Simulation summary

body-centered cubic Nb | LDA | cell volume per atom 17.1 Å^3/atom; vs lab value: volume = 18.07 Å³/atom (diffraction)
Ca1 Hf1 Ni10 in P6/mmm | GGA-PBEsol | cell volume per atom 12.6 Å^3/atom
Cl3 K2 Na1 in P-3m1 | GGA-PBE | cell volume per atom 29.0 Å^3/atom
alpha-PtO2 in P-3m1 | r2SCAN+rVV10 | cell volume per atom 11.4 Å^3/atom
Ta4WTiC6 in C2/m, +2.4% biaxial strain in the (100) plane | r²SCAN | cell volume per atom 11.2 Å^3/atom
In1 S1 in Fm-3m | optB86b-vdW | cell volume per atom 22.5 Å^3/atom; vs lab value: In1 S1 (Pnnm): volume = 23.29 Å³/atom (diffraction)
MnAu2Al in Fm-3m | GGA-PBE | cell volume per atom 16.3 Å^3/atom
wurtzite GaAs, -1.5% biaxial strain in the (0001) plane | PET-OMAD-S (machine-learned potential) | cell volume per atom 22.2 Å^3/atom; vs lab value: unstrained GaAs (F-43m): volume = 22.59 Å³/atom (diffraction)